compound, space group, system, expt., functional, remark, result
CaNi4S8, R-3m, -, -, PBEsol, -, mean density of states in a window of roughly ±0.4 eV centred on EF 0.713 states/eV per atom; highest zone-center phonon frequency of the computed cell 356.2 cm-1
In4As3P, Pm-3m, -, -, r2SCAN+D4, -, "mean density of states in a window of roughly ±0.4 eV centred on EF 0.483 states/eV per atom; E_mix (ref. InP and InAs, both Fm-3m) 8.492 meV atom⁻¹"
1T-NiTe2, P-3m1, -, -, HSE06, -, mean density of states in a window of roughly ±0.4 eV centred on EF 0.382 states/eV per atom
NbAg3Au, Cm, -, -, r2SCAN+SOC, -, "mean density of states in a window of roughly ±0.4 eV centred on EF 0.732 states/eV per atom; E_mix (ref. NbAu4 and NbAg4, both I4/m) -45.40 meV atom⁻¹"
BaMn2Sb2, Fmmm, -, "BaMn2Sb2 (tetragonal ThCr2Si2-type, I4/mmm): ordered moment = 3.83 μB (single crystal, for Mn, 6 K, single-crystal neutron diffraction)", SCAN+rVV10, -, mean density of states in a window of roughly ±0.4 eV centred on EF 0.640 states/eV per atom; spin polarisation of the electronic states near the Fermi level -37.79 %; maximum site-projected spin moment 3.912 μB
Ti7NbC4, R3m, -, -, TM, -, mean density of states in a window of roughly ±0.4 eV centred on EF 0.580 states/eV per atom
IrPtAl2, Cmme, -, -, r2SCAN+SOC, -, mean density of states in a window of roughly ±0.4 eV centred on EF 0.406 states/eV per atom
Ta2CN, Amm2, -, -, HSE06, -, mean density of states in a window of roughly ±0.4 eV centred on EF 0.237 states/eV per atom
Cr2TiNbHf2N6, C2, -, -, r2SCAN, -, mean density of states in a window of roughly ±0.4 eV centred on EF 0.352 states/eV per atom; spin polarisation of the electronic states near the Fermi level 10.25 %; highest zone-center phonon frequency of the computed cell 664.1 cm-1; maximum site-projected spin moment 2.645 μB
AuIn2, Fm-3m, -, -, WC, -, mean density of states in a window of roughly ±0.4 eV centred on EF 0.336 states/eV per atom
Sc2MnAgC, P4/mmm, [001] axis strained uniaxially by +1.5%, -, r2SCAN, -, mean density of states in a window of roughly ±0.4 eV centred on EF 0.483 states/eV per atom; highest zone-center phonon frequency of the computed cell 678.6 cm-1; maximum site-projected spin moment 3.173 μB; strain energy 2.389 meV atom⁻¹; uniaxial stress (tension positive) 3.068 GPa
TaNb2W3, P4/mmm, -, -, SG4, -, mean density of states in a window of roughly ±0.4 eV centred on EF 0.714 states/eV per atom
CoNiAs, P4/nmm, -, -, r2SCAN, "doubtful: the average over energy may be far from the value at the Fermi level itself, and can even change the other way", mean density of states in a window of roughly ±0.4 eV centred on EF 0.522 states/eV per atom
Ir2PdGa3, P4/mmm, -, -, AM05, -, mean density of states in a window of roughly ±0.4 eV centred on EF 0.266 states/eV per atom
NiAuSn4, P4/mmm, -, -, r2SCAN, -, mean density of states in a window of roughly ±0.4 eV centred on EF 0.434 states/eV per atom; highest zone-center phonon frequency of the computed cell 161.5 cm-1
VAg4, C2/m, -, -, PBEsol+SOC, -, mean density of states in a window of roughly ±0.4 eV centred on EF 0.735 states/eV per atom; maximum site-projected spin moment 2.294 μB; maximum absolute m_orb over all atomic sites 0.042 μB
Nb2Sn, Fmmm, -, -, TM, -, mean density of states in a window of roughly ±0.4 eV centred on EF 0.545 states/eV per atom
Sc6Ru2Li3Ag, I4mm, -, -, r2SCAN+rVV10, -, "mean density of states in a window of roughly ±0.4 eV centred on EF 0.758 states/eV per atom; E_mix (ref. Sc3RuAg2 and Sc3RuLi2, both P4/mmm) -14.66 meV atom⁻¹"
AlB2-type MnB2, -, -, "ordered moment = 2.6 μB (powder, for Mn, neutron diffraction)", WC, -, mean density of states in a window of roughly ±0.4 eV centred on EF 0.268 states/eV per atom; maximum site-projected spin moment 2.387 μB
RuPb2, I4/mcm, on the lattice of RuSn2, -, r2SCAN+SOC, -, mean density of states in a window of roughly ±0.4 eV centred on EF 0.680 states/eV per atom
Si6CSn3Ge2, C2, -, -, optB86b-vdW, -, mean density of states in a window of roughly ±0.4 eV centred on EF 0.104 states/eV per atom
Ge3Sc2Se2Te4, R3m, -, -, r2SCAN+rVV10, -, mean density of states in a window of roughly ±0.4 eV centred on EF 0.189 states/eV per atom
Hf4GeSi, I422, -, -, r2SCAN+D3(BJ)-ATM, -, mean density of states in a window of roughly ±0.4 eV centred on EF 0.408 states/eV per atom
Cu2VTe2S2, Cmm2, -, -, rev-vdW-DF2, -, "mean density of states in a window of roughly ±0.4 eV centred on EF 0.492 states/eV per atom; highest zone-center phonon frequency of the computed cell 471.6 cm-1; E_mix (ref. Cu2VS4 and Cu2VTe4, both P-42m) -26.77 meV atom⁻¹"